Compound, Symmetry, Case, expt., Method, Remark, Result
hP12-WB2, P63/mmc, "C substituting for B (site 3 of 3), 1 in 32", -, DFT-r2SCAN, -, density of states within about 0.4 eV of the Fermi energy 0.269 states/eV per atom
cadmium zinc telluride Cd2ZnTe3, No. 119, "copper atom occupying a zinc lattice site, substituted fraction x = 1/5", -, DFT-PBE, doubtful, substitutional energy 1.21 eV
BaSrCa8, P4/m, -, -, PET-OMat-S (machine-learned potential), -, E_f 0.02 eV atom⁻¹
InSe, Cm, -, InSe (phase not stated): density = 5.55 g/cm³, PBE+D3(BJ), -, unit-cell parameter a 6.995 Å; b-axis lattice constant 4.041 Å; lattice parameter c 8.619 Å; ρ 5.487 g/cm^3; average nearest-neighbor distance 2.662 Å; mean bond length at the In site for 4-fold coordination 2.695 Å
TiSiC2, No. 156, "(11-20) slab, film 6.5 angstroms in thickness", -, DFT-PBE, -, electron affinity (EA) 3.40 eV
indium gallium aluminum phosphide In2GaAlP4, No. 6, -, -, DFT-PBEsol, doubtful, average high-frequency dielectric constant 10.37; n∞ (orientational average) 3.220
ferroselite (iron diselenide), -, "(100) slab, film 4.7 angstroms in thickness", -, DFT (LDA), doubtful, surface energy per unit area 2.00 J/m^2
2H-WTe2, P63/mmc, "sheet, 1 layer", "WTe2 (1T' monolayer, Pmn21): band gap = 0.06 eV (monolayer, film, doped, ARPES)", DFT (LDA), -, calculated E_gap 1.12 eV
lanthanum bismuth aluminum oxide LaBi3Al4O12, No. 229, -, -, MACE-MPA-0 (machine-learned potential), -, volume per atom 11.1 A^3/atom
lithium platinum boride Li2Pt3B, No. 212, "(001) slab, film 8.4 angstroms in thickness", -, DFT-PBEsol, -, average nearest-neighbor distance 2.244 Å; separation of the film's two opposite outermost atomic planes 7.812 Å; minimum distance between any two atoms 2.030 Å
Mg3ZnO4, Pm, -, -, DFT-PBEsol, -, unit-cell parameter a 5.106 Å; b-axis lattice constant 3.282 Å; lattice parameter c 5.659 Å; ρ 3.542 g/cm^3; average nearest-neighbor distance 1.970 Å; mean bond length at the Zn site for 4-fold coordination 1.986 Å
silicon carbide, No. 194, -, SiC (R3m): volume = 10.35 Å³/atom (diffraction), DFT-PBEsol, -, volume per atom 8.4 A^3/atom